Simulation summary

Nb3Ru4In (R-3m); HSE12s (remark: without LO-TO splitting); maximum zone-center phonon frequency (no LO-TO splitting): 222 1/cm
As₄Te₂S (R3̄m, #166); r2SCAN0; theoretical electronic band gap: 0.00 eV
ScSeCl₇ (P1, #1); r2SCAN+D3(BJ); average volume per atom: 28.1 Å³ per atom
TaNi₆Cd (P4/mmm, #123), ε_biax = -3% in the (001) plane, all other strains zero; r2SCAN meta-GGA; average nearest-neighbour interatomic distance: 2.510 Å; distance from nickel to the closest atom in its first coordination shell: 2.509 Å; largest Ni–ligand distance in the first coordination shell: 2.587 Å
α-Pt₂Si, uniaxially strained by +2% along [110]; DFT (PBEsol); average volume per atom: 15.4 Å³ per atom; vs experiment: unstrained Pt2Si (I4/mmm): volume = 15.49 Å³/atom (diffraction)
KSbF₆ (Fm3̄m, #225), +1.5% strain along the [001] axis, no transverse cell relaxation; DFT (PBEsol); average nearest-neighbour interatomic distance: 1.996 Å; distance from fluorine to the closest atom in its first coordination shell: 1.907 Å; largest F–ligand distance in the first coordination shell: 1.908 Å
Ru₂RhAl₄ (R3̄m, #166); PET-OMat-S (machine-learned potential); incompressibility: 159 GPa
W₂Co₃Ni₃ (R32, #155), (0001) in-plane biaxial strain of +1.5%; r2SCAN meta-GGA; unit-cell edge length a: 6.801 Å; length of lattice vector c: 7.083 Å; mass per unit volume: 12.65 g/cm3; average nearest-neighbour interatomic distance: 2.368 Å; distance from cobalt to the closest atom in its first coordination shell: 2.315 Å; largest Co–ligand distance in the first coordination shell: 2.556 Å
L12 Ni₃Fe; PET-OMat-S (machine-learned potential); longitudinal wave velocity of the polycrystalline aggregate: 5.739 km s⁻¹; vt (polycrystal): 3.298 km s⁻¹; Debye temperature (elastic): 490.3 K; vs experiment: Ni3Fe (phase not stated): Debye temperature = 400 K (calorimetric, approximate value, specific heat)
VGe₂ (P6₂22, #180); PET-OMAD-S (machine-learned potential); polycrystalline shear modulus in the Voigt-Reuss-Hill approximation: 105.0 GPa; modulus of elasticity (Hill average): 253.1 GPa; elastic tensor component C11: 266.4 GPa; elastic tensor component C12: 57.89 GPa; elastic tensor component C13: 83.20 GPa; elastic tensor component C33: 314.1 GPa
Hf₃NbO₈ (P4̄m2, #115), (001) in-plane biaxial strain of -2.25%; DFT (PBEsol); average volume per atom: 10.3 Å³ per atom
PtNi₂In (I4̄m2, #119); rMS-RPBEl; theoretical electronic band gap: 0.00 eV